First-principles data

In the lab, undoped Cu2ZnGeS4 (stannite, I-42m) shows a band gap of 2.25 eV (300 K, direct). HSE06 hybrid DFT predicts that the Ti_Zn defect in stannite-type CZGS (1 out of 5) has a calculated widest gap near the Fermi level of 0.981 eV.
rVV10 predicts that the Se_I defect in PoSbI (C2/m) (1 out of 12) has a calculated widest gap near the Fermi level of 0.242 eV and a calculated gap between filled and empty levels of 0.000 eV.
When undoped Cu2Sc2Ba3O5S2 (I4/mmm) is measured, the band gap is 3.27 eV (powder, diffuse reflectance). LDA+U predicts that the neutral Va_O defect (site 1 of 2) in Cu₂Sc₂Ba₃O₅S₂ (I4/mmm) (28-atom host supercell) has a calculated widest gap near the Fermi level of 0.470 eV and a calculated gap between filled and empty levels of 0.470 eV.
Measurements on LiO (P63/mmc) find an optical gap of 3.0 eV (powder, 295 K, UV/Vis diffuse reflectance). optB88-vdW predicts that hexagonal dilithium peroxide has a calculated widest gap near the Fermi level of 2.201 eV and a calculated gap between filled and empty levels of 2.201 eV.